| Crystal | Space group | Case | Theory | Remark | Result | measured |
|---|---|---|---|---|---|---|
| LaIr₂Zn₂B | P4/mmm, tetragonal | - | vdW-DF-cx | - | DOS within ~0.4 eV of EF 0.307 states/eV per atom | - |
| SnZnCrSe₄ | Imma, orthorhombic | Ga atom occupying a Sn lattice site, 1 in 4 | r2SCAN | - | DOS within ~0.4 eV of EF 0.267 states/eV per atom; spin polarization around the Fermi energy 36.85 %; total spin magnetic moment of the cell 11.56 μB; largest local spin magnetic moment μ_spin 3.112 μB | - |
| Tl2HfSe3 | P21/m | (010) surface, 4.0 Å film | HISS | - | IP 6.2 eV | - |
| GaAl2BN4 | I-4 | (100) surface, 10.6 Å film | HSE06 | doubtful: a missing or small moment may come from starting with too little spin, or none | electron affinity χ 5.7 eV | - |
| CsCrSe2 | R-3m | (11-20) surface, 7.7 Å film | HISS | - | largest local spin magnetic moment μ_spin 3.345 μB | - |
| CaTlBr3 | P21/m | sheet, 2 layers | r2SCAN+rVV10 | - | mean NN distance 2.930 angstrom; vertical distance between the top and bottom atoms 10.61 angstrom; avg. interlayer spacing 6.603 angstrom | - |
| Fe₃Co₂PtNi₆ | Pm, monoclinic | - | r2SCAN | - | Pt–neighbour distance averaged over the 12 closest atoms 2.569 angstrom; Co–neighbour distance averaged over the 12 closest atoms 2.507 angstrom | - |
| Ti₂Nb₃CN₄ | P6̄m2, hexagonal | neutral C interstitial, 40-atom cell | r2SCAN+SOC | - | DOS within ~0.4 eV of EF 0.391 states/eV per atom | - |
| Rb₂PdSSe | Cmc2₁, orthorhombic | neutral Rb vacancy (9-fold site), 30-atom cell | SCAN+rVV10 | doubtful | total spin magnetic moment of the cell 1.004 μB | - |
| (100) ordered In₀.₈Al₀.₂P₀.₈As₀.₂ surface | I4̄m2, tetragonal | 8.3 Å film | HSE06 | - | computed direct gap Eg,dir 1.949 eV | - |
| (110) MgV₂Ir₃ surface | P4/mmm, tetragonal | 9.9 Å film | HSE06 | - | work function 4.7 eV | - |
| Y₂FeC₂ | C2/m, monoclinic | neutral C vacancy (next to 2 Fe), 30-atom cell | r2SCAN | doubtful | DOS within ~0.4 eV of EF 0.498 states/eV per atom; spin polarization around the Fermi energy -20.83 %; total spin magnetic moment of the cell 10.94 μB | - |
| Li₂TaO₃ | C2/m, monoclinic | - | mBJ | - | computed largest Eg near the Fermi energy 3.190 eV; computed HOMO-LUMO energy gap ΔEHL 1.170 eV | - |
| CeCo₃B₂ | P6/mmm, hexagonal | neutral Ce vacancy, 36-atom cell | N12 | - | DOS within ~0.4 eV of EF 1.000 states/eV per atom | - |
| Ta₄FeCo | I422, tetragonal | neutral interstitial H atom, 24-atom cell | r2SCAN | - | max. displacement of host atoms 0.069 angstrom | - |
| NbCo4Au | F-43m | neutral Au-on-Nb antisite, 24-atom cell | r2SCAN+rVV10 | - | DOS within ~0.4 eV of EF 0.872 states/eV per atom; spin polarization around the Fermi energy -53.32 %; total spin magnetic moment of the cell 26.25 μB; largest local spin magnetic moment μ_spin 1.889 μB | - |
| Ni₃CuAl₂ | P4/mmm, tetragonal | - | PET-OMat-S (machine-learned potential) | - | lowest zone-centre optic mode frequency (negative when imaginary) 143.1 1/cm | - |
| Cu2Sb2S5 | - | sheet | LDA | - | work function 6.0 eV | - |
| CaMn₂Bi₂ | P2₁/m, monoclinic | - | r2SCAN | not the ground state | DOS within ~0.4 eV of EF 0.391 states/eV per atom; spin polarization around the Fermi energy 18.73 %; VRH shear modulus G 23.13 GPa; VRH Young's modulus 59.01 GPa; largest local spin magnetic moment μ_spin 4.338 μB; Poisson's ratio from the Hill-averaged bulk and shear moduli 0.276 | CaMn2Bi2 (trigonal CaAl2Si2-type, P-3m1): ordered moment = 3.85 μB (for Mn, neutron diffraction) |
| (110) NiB surface | Pnma, orthorhombic | 7.8 Å film | PBEsol | - | surface energy γ 2.3 J m-2 | - |
| (010) Ba₂GeO₂Te₂ surface | P2₁/m, monoclinic | 12.8 Å film | PBEsol | - | IP 5.0 eV | - |
| (100) BaGa₂Ge₂ surface | I4/mmm, tetragonal | 13.4 Å film | PBEsol | doubtful | DOS within ~0.2 eV of EF 0.379 states/eV per atom | - |
| ScIn2AlN4 | I-4 | (100) surface, 4.8 Å film | r2SCAN | - | computed band gap 0.8 eV | - |
| Ag₂GeS₃ | Cc, monoclinic | Pb atom occupying an Ag lattice site (site 1 of 2), 1 in 12 | AM05 | - | computed largest Eg near the Fermi energy 0.493 eV; computed HOMO-LUMO energy gap ΔEHL 0.000 eV | undoped Ag2GeS3 (Cmc21): band gap = 2.04 eV (powder, UV-vis diffuse reflectance) |